Computed values

ordered Sc0.5In0.5N (R-3m), at 4 GPa by PBE => average volume per atom 12 Å3/atom
MoReS2Se2 (Cm), +3% biaxial strain in the (100) plane by PBE+D3(BJ) => average volume per atom 19 Å3/atom
Pb2TeS (P4/mmm), at 1 GPa by PBEsol => average volume per atom 29 Å3/atom
GeBi2S2Te2 (I-4m2), at 8 GPa by PET-OMAD-S (machine-learned potential) => average volume per atom 24 Å3/atom
NbWS3Te (Pmm2), +2.4% uniaxial strain along [001] by PBE+D3(BJ) => average volume per atom 20 Å3/atom
CdGa2S4 (Fd-3m) by LDA => average volume per atom 20 Å3/atom; vs observed: CdGa2S4 (I-4): volume 22.37 Å³/atom (diffraction)
ordered CoBr1.5I0.5 (P-6m2) by LDA => average volume per atom 23 Å3/atom
Sn3As2 (Pn-3m), at 1.5 GPa by r2SCAN => average volume per atom 30 Å3/atom
TaW2B6 (P6/mmm) by PBEsol => average volume per atom 9 Å3/atom
ScIn2AlO6 (R3) by PBE => average volume per atom 12 Å3/atom
Pb3Hf2NbO9 (P4/mmm) by SevenNet-l3i5 (machine-learned potential) => average volume per atom 14 Å3/atom
vacancy-ordered double perovskite Cs2ZrI6 by PBEsol => average volume per atom 43 Å3/atom
wurtzite LiBr (P63mc) by PBE => average volume per atom 26 Å3/atom; vs observed: LiBr (Fm-3m): volume 20.81 Å³/atom (diffraction)
LiFeO2 (Fd-3m) by PBE+U => average volume per atom 9 Å3/atom
AuSbTe2 (R3m) by PBE => average volume per atom 28 Å3/atom
GaAl2Sb2As (Imm2) by r2SCAN => average volume per atom 27 Å3/atom
Pb2BiTaO6 (P4/mmm) by PBEsol+U => average volume per atom 15 Å3/atom
gamma-Ge3N4 (Fd-3m) by SevenNet-l3i5 (machine-learned potential) => average volume per atom 10 Å3/atom
InGa7P8 (P3m1), +1% biaxial strain in the (0001) plane by LDA => average volume per atom 21 Å3/atom
CsCl-type YIr by BLYP => average volume per atom 21 Å3/atom; vs observed: volume 19.65 Å³/atom (diffraction)
Ca2FeMoO6 (P21/c) by PBEsol (remark: doubtful) => average volume per atom 11 Å3/atom; vs observed: volume 11.52 Å³/atom (diffraction)
TaP (P63mc) by PBEsol => average volume per atom 19 Å3/atom
Fe3Al (Fm-3m) by r2SCAN (remark: doubtful) => average volume per atom 12 Å3/atom
Pb2TiSnO6 (Pmm2), +1.5% biaxial strain in the (001) plane by SevenNet-l3i5 (machine-learned potential) => average volume per atom 14 Å3/atom
ordered Ba0.5Sr0.5TiO3 (P4/mmm), -0.5% uniaxial strain along [001] by rigid-ion Morse (force field) => average volume per atom 12 Å3/atom
HAuO2 (Pmn21), at 10 GPa by TPSS => average volume per atom 10 Å3/atom
Ti3Ir3GeSi2 (P-6) by PBEsol => average volume per atom 14 Å3/atom
NaWO2 (R-3m) by LDA => average volume per atom 10 Å3/atom
calcium-ferrite-type CaCo2O4 by r2SCAN => average volume per atom 9 Å3/atom
ScSbSeTe2 (P21/m) by r2SCAN+D3(BJ) => average volume per atom 30 Å3/atom
Au2PdIn3Sn6 (Cm) by PBE => average volume per atom 27 Å3/atom
ordered In0.6Ga0.4As (R3m) by PET-OMat-S (machine-learned potential) => average volume per atom 27 Å3/atom